## Li2CrO3 in Cmc21
r2SCAN+U results
mean atomic volume: 11 Å^3/atom

## cesium sodium bismuth chloride Cs2NaBiCl6 in P-3m1
r2SCAN+rVV10 results
mean atomic volume: 31 Å^3/atom
lab value: Cs2NaBiCl6 (Fm-3m): volume = 31.87 Å³/atom (298 K, diffraction)